DFT results

C4H10O [P1], at 1.5 GPa by r2SCAN+D3(BJ) → volume 6.7 Å³/atom; vs lab value: C4H10O (P1) at ambient pressure: volume = 7.99 Å³/atom (110 K, diffraction)
SrMgSn2Se4 [P2/m] by DFT-r2SCAN → volume 27.0 Å³/atom
Ir3Si [I4/mcm, no. 140] by DFT-r2SCAN → volume 13.8 Å³/atom
W3Mo2Ru3 [Pm, no. 6], under an applied pressure of 10 GPa by DFT-r2SCAN → volume 14.7 Å³/atom
Ta2Al [I4/mmm, no. 139] by DFT-PBEsol → volume 17.0 Å³/atom
Kr [P63/mmc] by rev-vdW-DF2 (remark: doubtful: two programs disagree under rev-vdW-DF2) → volume 45.5 Å³/atom
Ga4TaNb3O16 [C2, no. 5], uniaxially strained by -3.6% along [001] by DFT-PBEsol → volume 10.4 Å³/atom
GeAs4S7 [P-3m1] by vdW-DF3-opt1 → volume 20.0 Å³/atom